Calculated properties

At the r2SCAN+SOC level, GeSb2SeTe3 [Imm2] shows a volume of 32.0 Å^3/atom.
According to PBE, Fe5Co2PdNi2 intermetallic [No. 123] (at 6 GPa) has a density of electronic states g(E) within roughly 0.2 eV on either side of the Fermi level of 1.129 states/eV per atom, a spin polarization near the Fermi level of -74.75 % and a maximum local spin moment of 2.846 μB.
At the PBEsol level, Hf2SnSiO8 [I-4m2] (-3% biaxial strain in the (110) plane) shows an electron effective mass of 0.55 mₑ.
According to HSE06@PBE, PbB2SnO6 [No. 148] has a calculated smallest valence-to-conduction band gap at the same k-point of 5.419 eV.
According to PBE, TaCr4C5 (tantalum chromium carbide) [No. 166] (collinear AFM, moments changing sign from one (11-20) plane to the next) (remark: doubtful: it includes the strain energy of another functional's geometry) has a total energy with respect to the ferromagnetically initialized calculation of 72.80 meV per Cr atom.
At the AM05 level, L12 Ni3Pt [Pm-3m] shows a volume of 11.6 Å^3/atom.
At the MACE-MPA-0 (machine-learned potential) level, HfGe2SiO8 [No. 21] (remark: without LO-TO splitting) shows a maximum zone-center phonon frequency (no LO-TO splitting) of 839 cm-1.
At the PET-OMat-S (machine-learned potential) level, CuSrH3 [Pm-3m] shows a polycrystalline shear modulus in the Voigt-Reuss-Hill approximation of 40.83 GPa, a Young's modulus E in the Hill approximation of 101.5 GPa, an elastic constant C11 of 107.8 GPa, an elastic constant C12 of 44.83 GPa, an elastic constant C44 of 48.56 GPa and a Hill-averaged Poisson ratio of 0.243.
According to PBE, GaAlP2 (gallium aluminum phosphide) [No. 156] (ordered, space group P3m1, 25% unlike pairs) has a volume of 20.9 Å^3/atom.
At the PBEsol level, Sr2SnTiO6 (strontium tin titanium oxide) [No. 123] shows an enthalpy of formation of -2.69 eV/atom.
At the PBE level, TaTiN2 [P-6] shows an enthalpy of formation of -1.31 eV/atom.
According to PBE, CaMgCuS3 (calcium magnesium copper sulfide) [No. 174] has a density of electronic states g(E) within roughly 0.2 eV on either side of the Fermi level of 0.524 states/eV per atom.
According to PBE, TaSiAs [No. 129] has a volume of 16.3 Å^3/atom. Experiment gives it a volume of 16.03 Å³/atom (diffraction).
At the PBE level, filled skutterudite BaFe4Sb12 shows a volume of 23.3 Å^3/atom.
According to PBEsol, CdVO3 (cadmium vanadium oxide) [No. 99] has a minimum optical phonon frequency ω_min at the Γ point (imaginary modes negative) of 97.19 cm-1.
According to PBEsol, a two-dimensional structure of As2Te3 (-0.8% in-plane biaxial strain) has an elastic strain energy of 0.836 meV/atom and a mean in-plane 2D stress (positive = tensile) of -0.407 N/m.
According to r2SCAN, La2Ag4MgIn intermetallic [No. 123] has a density of electronic states g(E) within roughly 0.2 eV on either side of the Fermi level of 0.683 states/eV per atom.
At the PBEsol level, a two-dimensional structure of PtTe2 (platinum telluride) (+2% in-plane biaxial strain) shows a nearest-neighbor distance averaged over all atoms of 2.691 Å, a thickness d from the bottommost to the topmost atom of 2.673 Å, a shortest Pt–X distance (X in the first shell) of 2.691 Å and a d_max from Pt to its first coordination shell of 2.691 Å.
At the MACE-MPA-0 (machine-learned potential) level, Mg2SbBr [No. 166] shows a volume of 26.6 Å^3/atom.
According to PET-OMat-S (machine-learned potential), rock-salt ScS [No. 225] has an incompressibility of 97 GPa.
According to PBEsol, MgSnSi2O7 [No. 5] (remark: doubtful) has a hole effective mass mh* harmonically averaged over directions of 2.327 mₑ.
At the PBE level, Mn2CuCoGe2 (manganese copper cobalt germanide) [No. 187] (uniaxial strain ∥ [1-100]: +0.8%) shows a unit-cell parameter a of 4.131 Å, a c lattice constant of 5.267 Å, a mass per unit volume of 8.105 g cm⁻³, a nearest-neighbor distance averaged over all atoms of 2.448 Å, a shortest Mn–X distance (X in the first shell) of 2.596 Å and a d_max from Mn to its first coordination shell of 2.748 Å.
According to PBEsol, SnSiO4 [No. 4] (biaxial ε∥ = -1.5%, (010) plane) has a volume of 14.3 Å^3/atom.
According to LDA, theta-Al2O3 (uniaxial strain ∥ [001]: -2.4%) has a calculated smallest valence-to-conduction band gap at the same k-point of 4.772 eV. When unstrained Al2O3 (α, R-3c) is measured, the band gap is 8.7 eV (single crystal).